{"compound": "HgPbSTe", "space_group": "P3m1", "method": "r²SCAN", "calculated energy gap [eV]": 0.26}
{"compound": "A15 Mo3Si", "space_group": "Pm-3n", "method": "LDA", "remark": "doubtful", "DOS within ~0.2 eV of EF [states/eV per atom]": 0.489}
{"compound": "PdPtFe", "space_group": "Imm2", "method": "GGA-PBE", "E_form [eV per atom]": -0.16}
{"compound": "CuFeSi2", "space_group": "Pmn2_1", "method": "PET-OMat-S (machine-learned potential)", "remark": "doubtful: it relaxed to a cell whose proportions differ from the given one's by over 8%", "volume per atom [A^3/atom]": 12.4}
{"compound": "SnSi4Ge5", "space_group": "I-4", "method": "r²SCAN", "lattice constant a [Å]": 8.929, "unit-cell edge length c [Å]": 5.655, "theoretical density [g/cm3]": 4.377, "mean NN distance [Å]": 2.423, "min. Si–1NN distance [Å]": 2.399, "longest Si bond length in the first coordination shell [Å]": 2.421}
{"compound": "L10 NiFe", "space_group": "P4/mmm", "system": "-0.75% uniaxial strain along [001]", "method": "CHGNet 0.3.0 (machine-learned potential)", "volume per atom [A^3/atom]": 11.2, "experimental value": "unstrained NiFe (P4/mmm): volume 11.49 Å³/atom (diffraction)"}
{"compound": "mercurous chloride (HgCl)", "space_group": "Fm-3m", "method": "r2SCAN+D3(BJ)", "remark": "doubtful", "volume per atom [A^3/atom]": 25.7, "experimental value": "HgCl (I4/mmm): volume 27.35 Å³/atom (diffraction)"}
{"compound": "octalithium stannate (Li8SnO6)", "space_group": "R-3", "method": "GGA-PBE", "calculated energy gap [eV]": 4.03}
{"compound": "NaBiZr2O6", "space_group": "R3", "system": "+2% biaxial strain in the (10-10) plane", "method": "GGA-PBEsol", "strain energy per atom [meV atom⁻¹]": 6.471, "average in-plane stress (tensile positive) [GPa]": 3.773}
{"compound": "Rb2PtI6", "space_group": "Fm-3m", "system": "+3% biaxial strain in the (001) plane", "method": "HSE", "calculated energy gap [eV]": 1.16, "experimental value": "unstrained Rb2PtI6 (Fm-3m): band gap 1.33 eV (powder)"}
{"compound": "LiSb2", "space_group": "Cmcm", "method": "PET-OMat-S (machine-learned potential)", "E_form [eV per atom]": -0.18}
{"compound": "iron platinum (FePt)", "space_group": "Pm-3m", "method": "GGA-PBEsol", "volume per atom [A^3/atom]": 13.7, "experimental value": "FePt (P4/mmm): volume 13.70 Å³/atom (diffraction)"}
{"compound": "NiFeSbCl", "space_group": "P3m1", "method": "GGA-PBE", "remark": "doubtful: it includes the strain energy of another functional's geometry", "E_form [eV per atom]": 0.17}
{"compound": "manganese dioxide (MnO2)", "space_group": "P4_2nm", "method": "PET-OMat-S (machine-learned potential)", "volume per atom [A^3/atom]": 9.8, "experimental value": "MnO2 (P42/mnm): volume 9.26 Å³/atom (diffraction)"}
{"compound": "Na6AsPSe8", "space_group": "P-4", "method": "GGA-PBE", "volume per atom [A^3/atom]": 25.5}
{"compound": "HfZrN2", "space_group": "P-6m2", "method": "PBEsol+SOC", "remark": "doubtful", "avg. Fermi velocity vF [10⁵ m/s]": 4.701}